First-principles data

With DFT (PBEsol), we obtain for W$_3$NbSi$_8$ (space group Cmmm) a calculated band-gap energy of 0.00 eV.

Calculations on CuInBr$_3$ (space group P2$_1$/c) (in the InCrBr$_3$ lattice) with DFT-LDA yield a calculated band-gap energy of 0.00 eV.

Calculations on a sheet of ZrS2 (+1.5% biaxial strain in its plane) with HSEsol yield a calculated band-gap energy of 2.19 eV.

Calculations on TiAl$_2$SrO$_6$ (space group P4/mmm) (in the SrAl$_2$ZrO$_6$ lattice) with r2SCAN meta-GGA yield a calculated band-gap energy of 0.55 eV.

With PW91, we obtain for NbSi$_2$CGe$_2$ (space group P3m1) a calculated band-gap energy of 0.00 eV.

Calculations on Ge$_2$Bi$_2$SeTe$_4$ (space group Cm) with GLLB-SC (remark: doubtful: the k-points may have missed a band edge, or a crossing of bands) yield a calculated band-gap energy of 0.65 eV.

Calculations on CaH$_2$O$_2$ (space group P$\bar{3}$m1) (biaxial ε$_∥$ = +0.75%, (0001) plane) with PBE0 yield a calculated band-gap energy of 6.69 eV.

Calculations on AlIn$_4$P$_5$ (space group R3m) with DFT-LDA yield a calculated band-gap energy of 1.02 eV. In the lab, Al0.2In0.8P (P63mc) shows a band gap of 1.8 eV (nanostructure, 300 K, broad cathodoluminescence peak assigned to the shell).

Calculations on Ge$_3$SiO$_8$ (space group Cmmm) with HSE06 hybrid DFT yield a calculated band-gap energy of 4.27 eV.

Calculations on Bi$_3$AlIn$_2$ (space group P3m1) (in the In$_2$AlSb$_3$ lattice) with DFT (PBEsol) yield a calculated band-gap energy of 0.00 eV.

Calculations on Mn$_4$PbBa$_3$O$_{12}$ (space group P$\bar{3}$m1) with PBEsol+U (remark: not the ground state) yield a calculated band-gap energy of 0.31 eV.

With r2SCAN meta-GGA, we obtain for AlNiLa$_2$O$_6$ (space group P4/mmm) a calculated band-gap energy of 0.00 eV.

Calculations on a free-standing 2D crystal of PtSnS$_2$Se$_2$ (+2.4% equibiaxial in-plane strain) with HSEsol yield a calculated band-gap energy of 1.82 eV.

With r2SCAN meta-GGA, we obtain for Zn$_4$Mn$_3$W (space group P4/mmm) a calculated band-gap energy of 0.00 eV.

Calculations on YInN2 (space group P4/nmm) with GW (G0W0 from PBEsol) yield a calculated band-gap energy of 1.34 eV.

With r2SCAN meta-GGA, we obtain for SnRb$_2$Cl$_6$ (space group Fm$\bar{3}$m) (in the K$_2$SnCl$_6$ lattice) a calculated band-gap energy of 2.82 eV. In experiments on unstrained SnRb2Cl6 (Fm-3m), the optical gap is 4.42 eV (powder, diffuse reflectance).